Simulation summary

Within GGA-PBE, Ag4Br3Cl [Pm-3m, cubic] is found to have an εs of 21.3.

Within r²SCAN+D3(BJ), a phosphorus dopant on a tellurium site (site 2 of 2) in Mo2SSe2Te [P3m1, trigonal] (sublattice concentration 1/6) is found to have an energy of substitution of 0.16 eV.

WC-type niobium(III) nitride(11-20) surface (slab thickness = 4.4 Å) was studied in GGA-PBE (remark: doubtful: it includes the strain energy of another functional's geometry), where its surface energy γ equals 2.90 J/m^2.

A bismuth dopant on a germanium site in GeSiO4 [C222_1, orthorhombic] (sublattice concentration 1/4) was studied in PBE+D3, where its net spin magnetisation per cell equals 1 μB and its largest atomic spin magnetic moment equals 0.278 μB.

Within HSE06@PBE, zinc-blende gallium monoarsenide(1 1 0) surface (slab thickness = 14.1 Å) is found to have a valence band maximum below the vacuum level of 5.25 eV. Experimentally, it has an ionisation energy of 5.47 eV ((110) face, 300 K, photoelectric threshold).

Within revPBE+D3(BJ), In2PSb(11-20) surface [R3m, rhombohedral] (slab thickness = 6.7 Å) (remark: doubtful: it includes the strain energy of another functional's geometry) is found to have a surface energy γ of 0.66 J/m^2.

Within PBE+D3(BJ), a sheet of SnSSe [C2/m] (2 layers) is found to have a CBM depth below vacuum of 5.26 eV.

SnSi2Ge3(1 0 0) surface [I-4m2, tetragonal] (4.0 Å film with H-terminated surfaces) was studied in RPBE, where its valence band maximum below the vacuum level equals 4.56 eV.

Ag2IBr(1 0 0) surface [P4/nmm, tetragonal] (slab thickness = 4.3 Å) was studied in HSE06@PBE, where its valence band maximum below the vacuum level equals 6.49 eV.

Within HSE03, a neutral silicon-on-germanium antisite defect (next to 2 Ge and 2 Si) in Ge2Si [F222, orthorhombic] (in-plane biaxial strain of -1%, (110) orientation (pseudocubic {100}), 30-atom simulation cell) is found to have a calculated maximum gap around the Fermi energy of 0.792 eV and a calculated HOMO-LUMO energy gap ΔEHL of 0.792 eV.

TaNbS2Se2 [C2/m, monoclinic] was studied in PET-OMat-S (machine-learned potential) (remark: doubtful: it includes the strain energy of another functional's geometry), where its formation energy from the elements equals -0.90 eV/atom.

Within GGA-PBEsol, ramsdellite MnO2 [Pnma] (remark: not the ground state) is found to have a largest atomic spin magnetic moment of 2.766 μB. Experimentally, MnO2 (rutile, P42/mnm) has an ordered moment of 2.34 μB (for Mn, neutron scattering).

Within GGA-PBEsol, rock-salt lead monotelluride(0 0 1) surface [Fm-3m, cubic] (slab thickness = 9.6 Å) is found to have a valence band maximum below the vacuum level of 4.54 eV. In experiments on PbTe (Fm-3m), the ionisation energy is 5 eV (sum of gap and electron affinity).

Pd2GeSi(1 0 0) surface [Pmn2_1, orthorhombic] (slab thickness = 6.9 Å) was studied in GGA-PBE (remark: doubtful), where its average DOS within approximately ±0.2 eV of the Fermi level equals 0.354 states/eV per atom.

Within r²SCAN, CuPt-ordered In2AsSb [R3m, rhombohedral] (remark: doubtful) is found to have an average DOS within approximately ±0.2 eV of the Fermi level of 0.016 states/eV per atom.

A neutral missing magnesium atom in MgCuP [Pnma, orthorhombic] (24-atom host supercell, chemical potentials taken from the elemental phases) was studied in optB88-vdW (remark: doubtful: it includes the strain energy of another functional's geometry), where its energy of formation equals 1.72 eV.

S substituting for N (site 3 of 4) in WMoN2 [P3m1] (under -1.6% of biaxial strain in the (0001) plane, 25% S) was studied in revPBE, where its average DOS within approximately ±0.4 eV of the Fermi level equals 0.535 states/eV per atom.

Within GGA-PBE, a carbon dopant on a nitrogen site in TaMoN [P4/nmm, tetragonal] (sublattice concentration 1/8) is found to have an energy of substitution of 0.87 eV.

Within r²SCAN, anyuiite (AuPb2) is found to have an average DOS within approximately ±0.4 eV of the Fermi level of 0.375 states/eV per atom.

Zr3CN2 [P2_1/m, monoclinic] was studied in r²SCAN, where its average DOS within approximately ±0.4 eV of the Fermi level equals 0.277 states/eV per atom.

Pt2Mo-type MoNi2(1 1 0) surface [Immm, orthorhombic] (slab thickness = 8.4 Å) was studied in GGA-PBEsol, where its mean NN distance equals 2.501 angstrom, its slab thickness between the outermost nuclei equals 6.218 angstrom and its shortest interatomic distance equals 2.487 angstrom.

Within PET-MAD-S 1.6 (machine-learned potential), Mg2Cd2ZnHg3Te8 [Cm, monoclinic] is found to have a formation energy from the elements of -0.57 eV/atom.

Within GGA-PBE, a neutral missing gallium atom in GaAlO3 [R32, rhombohedral] (supercell size: 40 atoms) is found to have an average displacement of first-nearest-neighbor atoms away from the defect site of 0.150 angstrom and a largest displacement of a host atom of 0.368 angstrom.

GeSi3C3Sn [P3m1, trigonal] was studied in GGA-PBE, where its unit-cell edge length a equals 3.382 angstrom, its c-axis length equals 11.53 angstrom, its mass density equals 4.530 g/cc, its mean NN distance equals 2.003 angstrom and its shortest interatomic distance equals 1.858 angstrom.

Within r²SCAN, zirconium orthogermanate(0 1 0) surface [Cmmm, orthorhombic] (slab thickness = 10.1 Å) is found to have a surface energy γ of 1.39 J/m^2.

A neutral O vacancy in delafossite CuScO2 [R-3m] (28-atom cell) was studied in GGA-PBEsol, where its largest displacement of a host atom equals 0.324 angstrom.

Within PBE+D3(BJ), a sheet of TiSnPtSe6 [Cm] (3 layers) is found to have a mean NN distance of 2.547 angstrom, a distance between the outermost atomic planes of 14.86 angstrom and an avg. interlayer spacing of 5.786 angstrom.

Within LDA (VWN), InGaN2 [P-4m2, tetragonal] is found to have a calculated bandgap of 0.34 eV. As measured, In0.5Ga0.5N (alloy, wurtzite, P63mc) has a band gap of 1.75 eV (film, 295 K, optical absorption).

LiGaGe [F-43m, cubic] was studied in vdW-DF-C09, where its average DOS within approximately ±0.4 eV of the Fermi level equals 0.060 states/eV per atom, its GH equals 38.08 GPa, its Young's modulus (Voigt–Reuss–Hill average) equals 92.50 GPa, its c11 equals 92.53 GPa, its c12 equals 34.71 GPa and its c44 equals 45.80 GPa.

Within PET-OMat-S (machine-learned potential), Cs2SnICl5 [I4mm] is found to have an average volume per atom of 37.4 Å3/atom.

Within r²SCAN+D3(BJ), a chlorine dopant on an oxygen site (site 4 of 5) in lanthanum pyrosilicate [P2_1/m, monoclinic] (sublattice concentration 1/28) is found to have a net spin magnetisation per cell of 1 μB and a largest atomic spin magnetic moment of 0.116 μB.

Within vdW-DF-C09, Au substituting for Mg (site 2 of 2) in Mg4ZnO5 [R-3m] (1 in 16) (remark: doubtful: it includes the strain energy of another functional's geometry) is found to have an energy of substitution of 7.72 eV.